Calculated properties

## orthorhombic Nb3AsP2 (space group Fdd2, no. 43)
DFT (LDA) results
computed electronic band gap: 0.00 eV

## Cu6ZnBi (space group Pmm2), +2% biaxial strain in the (010) plane, other dimensions held
SevenNet-l3i5 (machine-learned potential) results
elastic strain energy: 7.951 meV per atom
average in-plane normal stress (+ tensile, − compressive): 4.171 GPa

## monoclinic ordered WS1.25Te0.75 (space group Cm, no. 8)
PBE0+D3(BJ)-ATM results
computed direct gap Eg,dir: 2.126 eV

## orthorhombic Al3P2As (space group Imm2, no. 44), on the lattice of Ga3P2As
DFT-PBEsol results
⟨dNN⟩: 2.369 Å
mean Al-site bond distance (CN = 4): 2.386 Å

## tetragonal TiTaO4 (space group P-4m2, no. 115)
MACE-MPA-0 (machine-learned potential) results
lowest ω_opt(Γ) (< 0 if imaginary): -136.5 1/cm

## monoclinic ScInCd2Al2O8 (space group Pm, no. 6), at 12 GPa
HSE06+D3(BJ)-ATM results
computed direct gap Eg,dir: 2.879 eV

## tetragonal PbTiO3
DFT-r2SCAN results
computed electronic band gap: 2.13 eV

## CuO, 2D slab
DFT (LDA) results
lowest ω_opt(Γ) (< 0 if imaginary): 54.70 1/cm

## YSc2N3 (space group C2/m), +1.5% biaxial strain in the (001) plane, other dimensions held
DFT-PBE results
lowest ω_opt(Γ) (< 0 if imaginary): 114.7 1/cm

## rhombohedral Na2TaNbO6 (space group R3, no. 146)
MACE-MPA-0 (machine-learned potential) results
stiffness matrix element C44: 47.40 GPa
VRH Poisson's ratio: 0.278
longitudinal acoustic velocity (polycrystalline average): 5.805 km/s
transverse sound velocity vt of the polycrystalline aggregate: 3.219 km/s
θD^el: 461.1 K

## MgSiO3 (space group R3c), -1.2% biaxial strain in the (0001) plane
DFT-PBE results
a: 4.819 Å
unit-cell parameter c: 12.65 Å
mass per unit volume: 3.931 g cm⁻³
⟨dNN⟩: 1.808 Å
minimum distance from O to its nearest neighbors: 1.762 Å
first-shell O bond distance (max.): 2.120 Å
observed: unstrained MgSiO3 (pyroxene): density = 3.21 g/cm³ (298 K, magnesium end-member)

## trigonal W3VS4Te4 (space group P3m1, no. 156)
DFT (LDA) results
remark: doubtful: it includes the strain energy of another functional's geometry
formation enthalpy: -0.54 eV/atom

## trigonal CoAl2 (space group P-3m1, no. 164)
DFT-r2SCAN results
magnetization M: 0.27 Bohr magnetons per atom

## tetragonal TiH2
PET-OMat-S (machine-learned potential) results
formation enthalpy: -0.51 eV/atom
observed: formation enthalpy = -144.3 kJ/mol (298.15 K)

## orthorhombic ordered TiSe0.5S0.5 (space group Imm2, no. 44)
LAK results
computed electronic band gap: 0.00 eV

## rhombohedral ordered Hg0.5Zn0.5S (space group R3m, no. 160), -0.8% biaxial strain in the (11-20) plane
CHGNet 0.3.0 (machine-learned potential) results
elastic strain energy: 0.494 meV per atom
average in-plane normal stress (+ tensile, − compressive): -0.424 GPa

## tetragonal NbRu
rSCAN results
cell volume per atom: 15.7 Å^3/atom
observed: volume = 15.88 Å³/atom (diffraction)

## ZnSiN2 (space group R3m)
PBEsol+D3(BJ) results
remark: doubtful: it includes the strain energy of another functional's geometry
formation enthalpy: -0.83 eV/atom

## Ta4Ru2C3N3 (space group P-62m), on the lattice of Ta4Nb2C3N3
DFT-r2SCAN results
remark: doubtful
DOS near EF (about ±0.4 eV): 0.553 states/eV per atom

## YScInN3 (space group P3m1)
MACE-MPA-0 (machine-learned potential) results
formation enthalpy: -1.10 eV/atom

## orthorhombic CdVO3 (space group Cmcm, no. 63), started as Cmcm
revTPSS results
remark: doubtful: it includes the strain energy of another functional's geometry
formation enthalpy: -1.79 eV/atom

## tetragonal In3O4Br (space group P4/mmm, no. 123)
MACE-MPA-0 (machine-learned potential) results
cell volume per atom: 15.9 Å^3/atom

## La2ScInO6 (space group Fm-3m)
DFT-PBEsol results
me*: 0.70 m_0

## tetragonal In3Ga2AlAs6 (space group P-4m2, no. 115), +3.6% uniaxial strain along [100]
PET-OMAD-S+D3(BJ) (machine-learned potential) results
cell volume per atom: 25.0 Å^3/atom

## orthorhombic PtNi2GeSi2 (space group Pmm2, no. 25), at 4 GPa
DFT-PBEsol results
first-shell Si bond distance (max.): 2.772 Å
change in cell volume: -2.191 %

## hexagonal NiSe
DFT-PBEsol results
formation enthalpy: -0.29 eV/atom
observed: NiSe (phase not stated): formation enthalpy = -74.893 kJ/mol

## monoclinic HfO2 (space group C2/m, no. 12), +1.6% biaxial strain in the (100) plane, other dimensions held
vdW-DF2 results
me*: 2.03 m_0

## Mg2AsH (space group P4/mmm)
PET-OMAD-S (machine-learned potential) results
stiffness matrix element C44: 20.73 GPa
VRH Poisson's ratio: 0.247
longitudinal acoustic velocity (polycrystalline average): 5.670 km/s
transverse sound velocity vt of the polycrystalline aggregate: 3.288 km/s
θD^el: 430.8 K

## Al2SbAs (space group F-43m)
DFT (LDA) results
remark: doubtful: it includes the strain energy of another functional's geometry
energy per atom referenced to the P-4m2 atomic arrangement: 6.653 meV per atom

## monoclinic CuMn2BiSe4 (space group Cm, no. 8), +1% uniaxial strain along [010]
DFT-PBEsol results
a: 13.95 Å
lattice parameter b: 4.161 Å
unit-cell parameter c: 6.629 Å
mass per unit volume: 6.043 g cm⁻³
⟨dNN⟩: 2.460 Å
minimum distance from Cu to its nearest neighbors: 2.396 Å

## monoclinic W3MoS2Te6 (space group Pm, no. 6)
PBE+D3(BJ) results
formation enthalpy: -0.31 eV/atom

## trigonal TiWCN (space group P3m1, no. 156)
DFT-HSE06 results
magnetization M: 0.25 Bohr magnetons per atom